formula, symmetry, case, experiment, method, remark, result
Zn2CdBeO4, "R3m, #160", -, -, DFT-r2SCAN, -, ΔE_f -1.67 eV/atom
PtVGe, "P21/m, #11", -, -, DFT-PBEsol, -, atomic volume 14.2 A^3/atom
MoPb3O6, "R-3, #148", -, -, DFT-r2SCAN, -, atomic volume 16.4 A^3/atom
CuLi4AsBrCl, "Imm2, #44", -, -, DFT-HSE06, -, density ρ 2.610 g/cm3; average nearest-neighbor distance 2.439 angstrom; lattice parameter a 4.296 angstrom; b-axis lattice constant 6.199 angstrom; lattice constant c 13.45 angstrom; average nearest-neighbor distance at the 6-coordinate As site 2.390 angstrom
Si2C3, I-4m2, at 2.5 GPa, -, DD-r2SCANH, -, theoretical energy band gap 2.36 eV
TiNb2C2, Immm, -, -, BEEF-vdW, -, ΔE_f -0.65 eV/atom
Zn2LaBaSi2, "P-3m1, #164", +1% (0001) biaxial strain, -, DFT-HSE06, -, lowest optical-branch frequency at the BZ center (negative for an imaginary mode) 72.23 cm⁻¹
Ir2Ti3Si3, "P-62m, #189", -, -, DFT-PBEsol, -, atomic volume 15.0 A^3/atom
sodium metaborate, "I-42d, #122", -, NaBO2 (R-3c): volume = 11.08 Å³/atom (diffraction), DFT-PBEsol, -, atomic volume 8.5 A^3/atom
ordered Cd0.25Zn0.75Se0.25Te0.25S0.5, "Amm2, #38", -, -, Stillinger-Weber (force field), -, G_Hill 34.80 GPa; VRH Young's modulus 90.58 GPa; maximum phonon frequency at Γ (simulation cell) 426.1 cm⁻¹; CdZn3SeTe3–CdZn3SeS3 mixing energy (Amm2 endmembers as reference) 5.215 meV per atom; Poisson's ratio from the Hill-averaged bulk and shear moduli 0.301; polycrystalline longitudinal elastic wave velocity v_l 4.944 km s⁻¹
Sn2Cu2Pd, "P-6m2, #187", -, -, DFT-PBEsol, -, elastic stiffness coefficient c33 227.8 GPa; elastic stiffness coefficient c44 25.27 GPa; Poisson's ratio from the Hill-averaged bulk and shear moduli 0.371; polycrystalline longitudinal elastic wave velocity v_l 4.164 km s⁻¹; polycrystalline shear wave velocity 1.886 km s⁻¹; elastic Debye temperature θ_D 243.0 K
AlB2-type scandium diboride, -, -, Debye temperature = 1020 K (AlB2 type), DFT-PBEsol, -, elastic stiffness coefficient c33 382.0 GPa; elastic stiffness coefficient c44 195.3 GPa; Poisson's ratio from the Hill-averaged bulk and shear moduli 0.123; polycrystalline longitudinal elastic wave velocity v_l 11.21 km s⁻¹; polycrystalline shear wave velocity 7.351 km s⁻¹; elastic Debye temperature θ_D 1118 K
bismuth tellurobromide, "P21/m, #11", -, BiTeBr (P3m1): smallest direct gap = 0.59 eV (absorption edge), rVV10, -, theoretical direct band gap 1.106 eV
ordered K0.5Rb0.5AlS2, "Pm, #6", -, -, DFT (LDA), without LO-TO splitting, ω_max(Γ) 540 cm⁻¹
Ag3C3N3Te2S, Cm, -, -, DFT-HSE06, -, density ρ 3.422 g/cm3; average nearest-neighbor distance 1.624 angstrom; lattice parameter a 8.022 angstrom; b-axis lattice constant 13.96 angstrom; lattice constant c 6.545 angstrom; angle between the a and c axes of the conventional cell 114.1 °
InNi2F8, "C2/m, #12", cell parameters taken from Pd2InF8, -, r2SCAN+rVV10, -, theoretical energy band gap 0.00 eV
PbSn2SiO8, "Cmmm, #65", -, -, PET-MAD-S 1.6+D3(BJ) (machine-learned potential), without LO-TO splitting, ω_max(Γ) 796 cm⁻¹
Nb3Au, Pm-3n, "+1% biaxial strain in the (110) plane, other dimensions held", -, vdW-DF3-opt2, -, "density of states N(E) averaged over approximately E_F ± 0.2 eV 1.456 states/eV per atom; strain energy per atom 4.478 meV per atom; average in-plane normal stress (+ tensile, − compressive) 4.038 GPa"
ordered RbCl0.25Br0.75, "Pm-3m, #221", -2.4% uniaxial deformation along [110], -, DFT (LDA), -, theoretical energy band gap 3.93 eV
PbHgCu2SSe3, "Cm, #8", -, -, DFT-PBEsol, -, bulk modulus 61 GPa
AlGaInN3, "P3m1, #156", -, -, DFT-PBEsol, -, bulk modulus 168 GPa
In4N2AsSb, Pmm2, -, -, DFT-r2SCAN, -, lowest optical-branch frequency at the BZ center (negative for an imaginary mode) 46.09 cm⁻¹
TiMnTe4, P-3m1, +0.75% shear strain between [11-20] and [0001], -, DFT-HSE06, -, density of states N(E) averaged over approximately E_F ± 0.2 eV 0.381 states/eV per atom; degree of spin polarisation around E_F 70.09 %; largest local magnetic moment (spin contribution) 3.984 μB
CaGa2SiPN3, Cm, -, -, OFR2, -, ΔE_f -0.71 eV/atom
ordered Sn0.125Ge0.625Si0.25, "Cmm2, #35", "under biaxial strain of +4.5% in the (001) plane, other dimensions fixed", -, GFN1-xTB (tight binding), -, lowest optical-branch frequency at the BZ center (negative for an imaginary mode) 66.39 cm⁻¹
AgCuSb, "P4/nmm, #129", -, -, PET-OMat-S (machine-learned potential), -, ΔE_f 0.07 eV/atom
germanium ditelluride, "Pbcn, #60", -, -, DFT-PBEsol, -, atomic volume 28.8 A^3/atom
CuScOS, "R-3m, #166", -, -, DFT-r2SCAN, -, atomic volume 13.6 A^3/atom
RuW, "P4/nmm, #129", -, "RuW (phase not stated): band gap = 0 eV (a metal, no gap)", DFT-HSE06, -, theoretical energy band gap 0.00 eV
Zn2CaP2, "P-3m1, #164", +1.5% uniaxial deformation along [11-20], -, DFT-r2SCAN, -, strain energy per atom 1.882 meV per atom; σ_uniaxial (tensile > 0) 2.097 GPa
Hf4GaPb, I422, on the lattice of Hf4AlPb, -, r2SCAN+SOC, -, density of states N(E) averaged over approximately E_F ± 0.2 eV 0.559 states/eV per atom
Ga2PtV, "P4/mmm, #123", -, -, PET-OMat-S (machine-learned potential), without LO-TO splitting, ω_max(Γ) 252 cm⁻¹